First-principles data

With r2SCAN+U, we obtain for monoclinic LiMoP<sub>2</sub>O<sub>7</sub> (P2<sub>1</sub>) a bulk modulus B of 67 GPa.
Calculations on orthorhombic SrAl<sub>2</sub>SiO<sub>3</sub>N<sub>2</sub> (P2<sub>1</sub>2<sub>1</sub>2<sub>1</sub>) with diffusion Monte Carlo on cohesion (with LDA's fixed nodes) yield an E<sub>coh</sub> (DMC) of 6.077 eV per atom.
With PBEsol+DMFT at 600 K with a fixed double counting, we obtain for orthorhombic TiAlSi (Cmcm) a magnetic-ion character at the poorer band edge in DMFT, set to 0 if gapless or if a wide band determines the gap of 0.00 %.
Calculations on palmierite-type Ba<sub>3</sub>Nb<sub>2</sub>O<sub>8</sub> with r2SCAN+rVV10 yield a volume per atom of 17.1 Å^3/atom. Measurements on it find a volume of 17.29 Å³/atom (diffraction).
Calculations on tetragonal Ta<sub>9</sub>O<sub>21</sub>(PO<sub>4</sub>) (I-4) with DFT-HSE06 yield a computed E<sub>g</sub>^dir of 4.45 eV and a bandgap calculated with spin–orbit coupling (SOC) of 4.33 eV.
Calculations on the (110) surface of CaN2 (I4/mmm) with DFT-r2SCAN yield an E<sub>surf</sub> of 0.47 J/m².
Calculations on tetragonal HfTi<sub>2</sub>Sb (P4<sub>2</sub>/mmc) with DFT-PBEsol yield a shear modulus of 28 GPa and a Young modulus of 79 GPa.
With ab initio molecular dynamics (r2SCAN, at a learned potential's melting point), we obtain for cubic Ca<sub>4</sub>Rh<sub>7</sub>Bi<sub>6</sub> (Im-3m) (remark: with its light atoms made heavier) an average atomic diffusion coefficient in the melt at the calculated melting point (AIMD) of 0.9 10⁻⁵ cm²/s.
Calculations on rhombohedral La<sub>4</sub>Ti<sub>3</sub>O<sub>12</sub> (R-3) with DFT-HSE06 yield a computed electronic band gap of 4.65 eV. Measurements on it find an optical gap of 3.9 eV (at an unstated temperature, from a diffuse-reflectance Tauc plot, on a powder).
Calculations on monoclinic K<sub>2</sub>SnSe<sub>3</sub> (P2<sub>1</sub>/c) with r2SCAN+rVV10 yield a computed E<sub>g</sub>^dir of 2.00 eV.
Calculations on tetragonal Mn<sub>2</sub>FeAl<sub>3</sub> (P4/mmm) with DFT-r2SCAN (remark: the magnetic order is undecided) yield a net magnetization of 0.50 μB/atom.
With DFT-r2SCAN, we obtain for monoclinic NiCo<sub>2</sub>Se<sub>4</sub> (C2/m) a volume per atom of 16.7 Å^3/atom.
Calculations on Ruddlesden–Popper Sr<sub>4</sub>Ti<sub>3</sub>O<sub>10</sub> with DFT-r2SCAN yield a volume per atom of 12.6 Å^3/atom.
With r2SCAN0, we obtain for zinc-blende GeSi (F-43m) a ΔH<sub>f</sub> of 0.01 eV per atom.
With PBEsol+DMFT at 600 K with a fixed double counting, paramagnetic, we obtain for Sr2Ni5Cu12 (R-3m) an energy gap from paramagnetic DMFT of 0.0 eV, a DFT+DMFT mass enhancement factor of 1.38, an electronic specific heat coefficient γ per formula unit from dynamical mean-field theory of 29.2 mJ/(mol K²), a largest equal-time local moment ⟨m_z²⟩^(1/2) from dynamical mean-field theory (DMFT) of 0.97 μB and a DMFT long-time local moment along one axis in the paramagnetic state, maximum over sites of 0.18 μB.
With r2SCAN+DMFT at 600 K with a fixed double counting, we obtain for hexagonal FeGa<sub>6</sub>Si<sub>2</sub> (P-62m) a magnetic-ion character at the poorer band edge in DMFT, set to 0 if gapless or if a wide band determines the gap of 0.00 %.
Calculations on hexagonal Hf<sub>4</sub>C<sub>3</sub>Sb (P6<sub>3</sub>/mmc) with DFT-r2SCAN yield a mass density of 12.20 g/cc, a formation energy ΔE<sub>cp</sub> relative to the most competing phases of 6 meV per atom, an atomisation energy per atom of 7.32 eV per atom and a DOS at the Fermi level of 0.22 per eV per atom.
With DFT-r2SCAN, we obtain for orthorhombic MnHf<sub>8</sub>Te<sub>6</sub> (Pmmn) a shear modulus of 39.6 GPa and a Young modulus of 98 GPa.
With r2SCAN+rVV10, we obtain for monoclinic MnC₄N₄H₂₀Te₂ (C2/c, No. 15) a bulk modulus B of 14 GPa.
Calculations on monoclinic LaBi<sub>3</sub>S<sub>6</sub> (P2<sub>1</sub>/m) with DFT-HSE06 yield a computed E<sub>g</sub>^dir of 2.03 eV.
Calculations on hexagonal Ca<sub>3</sub>SbBO<sub>3</sub> (P6<sub>3</sub>/mmc) with r2SCAN+rVV10 yield a computed electronic band gap of 2.52 eV.
Calculations on monoclinic Ca<sub>3</sub>V<sub>2</sub>Si<sub>4</sub>O<sub>14</sub> (C2/c) with r2SCAN+U yield a computed E<sub>g</sub>^dir of 1.60 eV.
With DFT-r2SCAN, we obtain for monoclinic BaSc<sub>2</sub>Si<sub>3</sub>O<sub>10</sub> (P2<sub>1</sub>/m) a bulk modulus B of 118 GPa.
With spin-polarised G0W0 from HSE06, we obtain for 4H-BaMnO<sub>3</sub> a height of the lowest empty d state above the conduction band bottom from one-shot GW on top of HSE06 of 0.00 eV.